DFT results

crystal & symmetry & system & method & result & lab value \\
\hline
alpha-GeTe & - & biaxial ε$_{∥}$ = -1%, (0001) plane & DFT (PBEsol) & C$_{33}$ 56.89 GPa; C$_{44}$ 46.41 GPa; elastic strain energy 1.724 meV per atom; mean biaxial stress (tension positive) -1.053 GPa; polycrystalline Poisson's ratio ν (Hill average) 0.194; v$_{L}$ (polycrystal) 3.805 km s⁻¹ & unstrained GeTe (R3m): Poisson's ratio 0.27 (resonant ultrasound spectroscopy at room temperature), longitudinal speed of sound 3437 m/s, or 3.437 km/s \\
tetragonal ScAlN$_{2}$ & P4/nmm & - & DFT (PBEsol) & C$_{33}$ 434.1 GPa; C$_{44}$ 199.6 GPa; polycrystalline Poisson's ratio ν (Hill average) 0.192; v$_{L}$ (polycrystal) 10.40 km s⁻¹; transverse wave speed c$_{T}$ in a polycrystalline solid 6.421 km s⁻¹; Debye temperature Θ$_{D}$ from the average sound velocity 982.8 K & - \\
TiNb2C3 & P-3m1 & - & r2SCAN meta-GGA & C$_{33}$ 539.2 GPa; C$_{44}$ 222.3 GPa; directionally averaged bare plasma frequency 6.179 eV; ħω_p,ab 6.140 eV; Drude plasma frequency for light polarized along c 6.257 eV; ρ$_{0λ}$ averaged over transport directions 9.337 10⁻¹⁶ Ω m² & - \\
chalcopyrite LiInTe2 & I-42d & - & DFT (PBEsol) & C$_{33}$ 38.34 GPa; C$_{44}$ 14.91 GPa; polycrystalline Poisson's ratio ν (Hill average) 0.325; v$_{L}$ (polycrystal) 2.874 km s⁻¹; transverse wave speed c$_{T}$ in a polycrystalline solid 1.463 km s⁻¹; Debye temperature Θ$_{D}$ from the average sound velocity 153.1 K & - \\